Computed values

Q: What does HSE give for HfTiRuPtSb2 (Cc) (+0.8% uniaxial strain along [010])?
A: The computed minimum vertical band gap is 1.665 eV.

Task: estimate the DFT-LDA result for cubic CoPtSi (F-43m, cubic).
Answer: lowest zone-centre optic mode frequency (negative when imaginary) 237.8 cm⁻¹

Q: What does r²SCAN+rVV10 give for cubic AlScIrPt (F-43m, cubic)?
A: The density of states within about 0.2 eV of the Fermi energy is 0.554 states/eV per atom, the average v$_{F}$ is 5.416 10⁵ m/s, the directionally averaged bare plasma frequency is 5.881 eV and the orientation-averaged ρλ product is 9.384 10⁻¹⁶ Ω m².

Q: What does HSE give for hexagonal LaYCu$_{2}$O$_{4}$ (P-6m2, hexagonal) (superlattice period 2 + 2)?
A: The enthalpy of formation is -2.50 eV atom⁻¹.

Q: What does PET-OMAD-S (machine-learned potential) give for Au6LiAgZn4 (I4/mmm, no. 139) (remark: doubtful: it relaxed to a cell whose proportions differ from the given one's by over 8%)?
A: The B$_{0}$ is 120 GPa.

When BaAg2Sn2 (I4/mmm) is measured, the volume is 26.26 Å³/atom (diffraction).
Q: What does HSE12s give for orthorhombic BaAg$_{2}$Sn$_{2}$ (Fmmm, orthorhombic)?
A: The cell volume per atom is 27.3 Å3/atom.

Q: What does PET-OMat-S (machine-learned potential) give for tetragonal Ti$_{3}$RhCo$_{2}$ (P4/mmm, tetragonal) (remark: without LO-TO splitting)?
A: The ω$_{max}$(Γ) is 273 cm⁻¹.

Task: estimate the WC result for L12 titanium trialuminide.
Answer: lowest zone-centre optic mode frequency (negative when imaginary) 259.7 cm⁻¹

Q: What does GGA-PBEsol give for orthorhombic lithium bisulfide (Ama2, orthorhombic) (constrained to the LiHSe lattice) (remark: without LO-TO splitting)?
A: The ω$_{max}$(Γ) is 2550 cm⁻¹.

Q: What does GGA-PBEsol give for tetragonal CaMgSbH (P4/nmm, tetragonal)?
A: The B$_{0}$ is 43 GPa.

Q: What does HSE give for monoclinic MgNi$_{2}$O$_{3}$ (C2/m, monoclinic)?
A: The largest atomic spin magnetic moment is 1.708 Bohr magnetons.

Q: What does HSE give for tetragonal tungstia (P4/ncc, tetragonal) ([110] axis strained uniaxially by +1.5%) (remark: without LO-TO splitting)?
A: The ω$_{max}$(Γ) is 1104 cm⁻¹.

Task: estimate the PET-MAD-S 1.6 (machine-learned potential) result for tetragonal Y$_{6}$Zn$_{2}$AlIn$_{3}$ (I4mm, tetragonal) (remark: without LO-TO splitting).
Answer: ω$_{max}$(Γ) 230 cm⁻¹

Q: What does HSE give for tetragonal La$_{5}$LiS$_{8}$ (I-4, tetragonal)?
A: The enthalpy of formation is -2.31 eV atom⁻¹.

Q: What does SevenNet-l3i5 (machine-learned potential) give for rhombohedral Pb$_{2}$CdSnTe$_{4}$ (R3m, rhombohedral) ([0001] axis strained uniaxially by +2%) (remark: without LO-TO splitting)?
A: The ω$_{max}$(Γ) is 120 cm⁻¹.

Task: estimate the SCAN+rVV10 result for Ba3Sc4O9 (R-3).
Answer: computed minimum vertical band gap 4.208 eV